Simulation summary

Al5Ni2Lu (No. 71)
functional: DFT (PBE)
formation energy: -0.53 eV/atom

LiOH (No. 99)
functional: r2SCAN+rVV10
formation energy: -1.53 eV/atom
expt.: LiOH (tetragonal, P4/nmm): formation enthalpy = -485 kJ/mol

MgTaBO5 (C2/c)
functional: DFT (PBE)
formation energy: -2.62 eV/atom

Ti2ThSrO6 (No. 26)
functional: r2SCAN+U
formation energy: -3.51 eV/atom

Co4Y3 (No. 63)
functional: DFT (PBE)
formation energy: -0.20 eV/atom

Pb2LiO2Br (No. 8)
functional: r2SCAN+rVV10
formation energy: -1.43 eV/atom

CaYCdIn (F-43m)
functional: DFT (r2SCAN)
formation energy: -0.51 eV/atom

NaBC5 (No. 6)
functional: DFT (r2SCAN)
formation energy: -0.10 eV/atom

U4Ag3O13 (No. 38)
functional: r2SCAN+U
formation energy: -2.50 eV/atom

CrInCl3 (No. 15)
functional: r2SCAN+U
formation energy: -1.18 eV/atom

IrLaB (No. 129)
functional: DFT (PBE)
formation energy: -0.53 eV/atom

Sn2Cu2Ca (No. 129)
functional: DFT (r2SCAN)
formation energy: -0.31 eV/atom

Cs2CaYI6 (P-6m2)
functional: DFT (r2SCAN)
formation energy: -1.72 eV/atom

ZnRuCaP2 (No. 129), spin-paired calculation
functional: DFT (r2SCAN)
formation energy: -0.82 eV/atom

Al3U (No. 221)
functional: DFT (PBE)
formation energy: -0.14 eV/atom
expt.: formation enthalpy = -105.4 kJ/mol (powder, 293 K, acid solution calorimetry)

TaAgS3 (No. 63)
functional: DFT (r2SCAN)
formation energy: -0.80 eV/atom

KF (No. 221)
functional: DFT (r2SCAN)
formation energy: -2.87 eV/atom
expt.: KF (B1, Fm-3m): formation enthalpy = -568.61 kJ/mol (298 K)

ThAcPS3 (No. 11)
functional: DFT (r2SCAN)
formation energy: -2.06 eV/atom

ZrCuF6 (No. 139)
functional: DFT (PBE)
formation energy: -2.88 eV/atom

CsHgSb (P63/mmc)
functional: HSEsol
formation energy: -0.46 eV/atom

IrScSr2O6 double perovskite
functional: DFT (r2SCAN)
formation energy: -2.65 eV/atom

Pt3Cs2S4 (No. 69)
functional: r2SCAN+rVV10
formation energy: -0.88 eV/atom

BiAuSrCs2 (No. 129)
functional: DFT (PBE)
formation energy: -0.54 eV/atom

MnThO (P4/nmm)
functional: r2SCAN+rVV10
formation energy: -1.80 eV/atom